Calculated properties

When triclinic Ag2Cs2Cu2TaTe8V in P1 is calculated with r2SCAN+rVV10, the magnetic moment is 0.00 μB/atom.
When LiMg2AlS4 in I-42m is calculated with DFT (r2SCAN), the magnetic moment is 0.00 μB/atom.
We ran hybrid DFT (HSE06) on TlTaS3 in Pnma and found that its calculated band gap is 0.92 eV. Experimentally, TlTaS3 (Pnma) has a band gap of 0.78 eV (chain structure of edge-sharing double octahedra, powder, optical measurement).
We ran phonons alone in r2SCAN, at 300 K on tetragonal C3OScZr3 in P4/mmm (spin-orbit: if heavy) and found that its phonon-limited resistivity at 300 K is 23.42 μΩ cm and its mean free path of electrons at 300 K in r2SCAN, with any correction for spin-orbit coupling is 8.8 nm.
When cubic NaO12Sr3Ta4 in Im-3 is calculated with DFT (r2SCAN), the width of the clear window above the lowest plasmon is 3.11 eV, the width of the hyperbolic range of photon energy is 0.00 eV, the chroma C* is 94, the lightness L* is 59, the redness a* is 54 and the yellowness b* is 77.
When hexagonal MnRe3 in P6_3/mmc is calculated with DFT (r2SCAN), the density is 18.00 g/cm³, the energy above competing phases is 44 meV/atom, the cohesive energy is 6.43 eV/atom and the states at Fermi level is 0.65 per eV per atom.
When tetragonal AlReSi in I4mm is calculated with DFT (r2SCAN), the volume is 13.5 Å³/atom.
We ran r2SCAN+U, Reuss's bound at 300 K on orthorhombic BaMn2O3 in Immm and found that its Reuss bulk modulus at 300 K by r2SCAN+U is 105.4 GPa.
We ran r2SCAN+rVV10 on cubic CsH3Sr in Pm-3m and found that its calculated least direct gap is 3.17 eV.
When orthorhombic B4S7Sr in Pmn2_1 is calculated with DFT (r2SCAN), the magnetic moment is 0.00 μB/atom.
When rhombohedral As2CTa2 in R-3m is calculated with vdW-DF3-opt2, the volume is 15.9 Å³/atom.
When tetragonal Cu2GeSe4Zn in I-4 is calculated with DD-r2SCANH with spin-orbit coupling, the calculated band gap is 0.76 eV. When it is measured, the band gap is 1.38 eV (powder, diffuse reflectance).
We ran the Bethe-Salpeter equation (on r2SCAN's bands) on biphenyl (C12H10) and found that its binding energy of the lowest singlet exciton by the Bethe-Salpeter equation is 1.431 eV, its height of the first bright exciton above the lowest singlet is 310 meV, its separation of the lowest singlet from the first that isn't dark is 310 meV and its height of the lowest singlet exciton above the lowest triplet is 1096.9 meV.
We ran PBEsol, with the gap widened to HSE06's on TiOS in P213 (carriers: holes) and found that its electronic permittivity with the gap widened to HSE06's is 9.6 and its static permittivity with the gap widened to HSE06's is 21.0.
We ran DFT (r2SCAN) on orthorhombic AlMg2NaSe4 in Pmn2_1 and found that its volume is 26.5 Å³/atom.
We ran r2SCAN, from the Fermi surface on tetragonal Fe5Ni4Si18 in I4/mmm and found that its mean plasma frequency is 4.18 eV.